Computed values

* CuCd2AlTe4 [I-4]: r²SCAN+rVV10 formation energy from the elements -0.45 eV/atom
* BiAg6Li11NaSb5 [P-4m2, #115]: r2SCAN net magnetization 0.00 μB per atom
* OsRu3Si4 [R-3m, #166]: r2SCAN intraband plasma energy at the r2SCAN level 6.17 eV, line resistivity at 8 nm linewidth and 300 K (square cross-section, r2SCAN) 23.4 μΩ·cm, r2SCAN electron-phonon resistivity at 77 K in the Ziman approximation 0.62 μΩ·cm, Drude mean free time of electrons at room temperature from the r2SCAN functional 29.6 fs, r2SCAN relative temperature coefficient of the electron-phonon resistivity, d(ln ρ)/dT, at room temperature 0.381 % per K, resistivity anisotropy ρ_max/ρ_min (r2SCAN) 1.05
* VSe [P63/mmc], temperature: 300: Boltzmann equation in the hybrid HSE06 mean frequency-normalised phonon linewidth at room temperature from HSE06 Boltzmann transport 0.59 %, HSE06 BTE fraction of phonon thermal conductivity arising from intermode tunneling at room temperature 0.74 %
* Cd2Nb2O7 [Fd-3m]: r2SCAN density ρ 6.19 g cm⁻³, energy above the convex hull of competing phases 12 meV per atom, cohesive energy 5.50 eV/atom; vs expt.: density = 6.28 g/cm³ (cubic, 298 K)
* SnGa2ZnN4 [P-42m, #111]: r2SCAN net magnetization 0.00 μB per atom
* Ni2Er2Si3 [Cmcm, #63]: r2SCAN volume per atom 16.0 Å³/atom
* rocksalt LiI: r²SCAN+D4 (remark: without LO-TO splitting) highest phonon wavenumber at q = 0 (without LO–TO splitting) 134 cm^-1; vs expt.: LiI (Fm-3m): highest zone-centre phonon = 144 cm⁻¹ (film, far-infrared transmission)
* LaOTe [P4/nmm, #129]: LDA formation energy from the elements -2.52 eV/atom
* NaCuAl2Te4 [Pc]: r²SCAN+rVV10 calculated VBM–CBM gap 1.76 eV
* Ta2Hf2C2AsP [P63mc, #186]: r2SCAN volume per atom 14.5 Å³/atom
* NiK2P2 [Cmcm, #63]: r2SCAN volume per atom 24.4 Å³/atom; vs expt.: volume = 24.76 Å³/atom (diffraction)
* MgCaLiPTe [P3m1, #156]: r2SCAN volume per atom 23.6 Å³/atom
* VNiNaO4 [R-3, #148]: r2SCAN calculated VBM–CBM gap 2.24 eV
* Mo2Se3S [P-6m2, #187]: r²SCAN+rVV10 formation energy from the elements -0.81 eV/atom
* RhZrSb [F-43m, #216]: Meep, on r²SCAN with the gap of HSE06 polarization extinction ratio (PER) of the wire grid at 365 nm 48.1 dB, pass-axis transmittance of the wire grid at 365 nm 59 %
* Cs4HgCdSn2 [P42/m]: r²SCAN+rVV10 calculated VBM–CBM gap 0.79 eV
* ZrSe3 [P21/m]: r²SCAN+rVV10 with the gap of HSE06, with independent particles maximum principal long-wavelength index of refraction 3.39, WDD single-effective-oscillator energy E_o 3.9 eV
* AlLaBa3GeO8 [P21/m, #11]: r2SCAN bulk modulus K 77 GPa
* CaFeN [P42/mmc]: r2SCAN density ρ 3.90 g cm⁻³, energy above the convex hull of competing phases 32 meV per atom, DOS(E_F) 0.01 per eV per atom
* HfMnRbF7 [Cmcm, #63]: r²SCAN+U density ρ 4.98 g cm⁻³, energy above the convex hull of competing phases -14 meV per atom
* AlNa3As2 [P21/c, #14], temperature: 300: Boltzmann equation in PET-MAD, on a structure that the potential relaxed and DFT didn't average lattice thermal conductivity at room temperature from the Boltzmann transport equation with a machine-learned potential 1.17 W/(m K), largest eigenvalue of the κ_l tensor at room temperature (MLIP + BTE) 1.36 W/(m K), lattice thermal conductivity along the least conductive direction at room temperature (BTE, machine-learned potential) 0.88 W/(m K), ratio of largest to smallest principal lattice thermal conductivity at room temperature from the phonon Boltzmann equation with a machine-learnt potential 1.55, isotopically pure mean κ_L at room temperature (MLIP, BTE) 1.17 W/(m K), avg. phonon linewidth/frequency (300 K, BTE, ML potential) 2.89 %
* V6Ir5AlO24 [C2/m, #12]: r²SCAN+U G 56 GPa, Young's modulus of elasticity 143 GPa
* CdGa2SnP4 [P-42m], temperature: 300: Boltzmann equation in r²SCAN+rVV10 isotropically averaged lattice contribution to the thermal conductivity at room temperature (vdW-corrected r2SCAN) 30.8 W/(m K), minimum principal component of κ_ph(300 K) from the BTE at the r²SCAN level 29.21 W/(m K), lattice thermal conductivity anisotropy ratio κ_max/κ_min at room temperature (BTE, r2SCAN) 1.08, r2SCAN BTE mode-averaged phonon linewidth normalized by frequency at room temperature 0.29 %, fractional contribution of intermode tunnelling to κ_ph at room temperature from the phonon Boltzmann equation in r2SCAN 0.17 %
* Zr3C2Cl2 [P63mc]: r2SCAN formation energy from the elements -1.54 eV/atom
* HgMgCs2Br6 (210) [Fm-3m, #225]: r²SCAN+rVV10 ionization potential (IP) 6.65 eV
* Co6Mn2Zr3GeSb4 [R3m, #160]: r2SCAN volume per atom 16.5 Å³/atom
* Cu2Rb2SeS [P-6m2, #187]: r²SCAN+rVV10 formation energy from the elements -0.79 eV/atom
* Zr2ScN3 [Pnnm, #58]: r2SCAN bulk modulus K 245 GPa
* SnLuSe [P4/nmm, #129]: rev-vdW-DF2 density ρ 8.55 g cm⁻³, energy above the convex hull of competing phases 76 meV per atom, DOS(E_F) 0.36 per eV per atom
* IrLi2 [P6/mmm, #191]: r2SCAN density ρ 8.66 g cm⁻³, cohesive energy 3.64 eV/atom, DOS(E_F) 0.194 per eV per atom
* Pt3PdSi4S4 [R3, #146]: r²SCAN+rVV10 G 88 GPa, Young's modulus of elasticity 223 GPa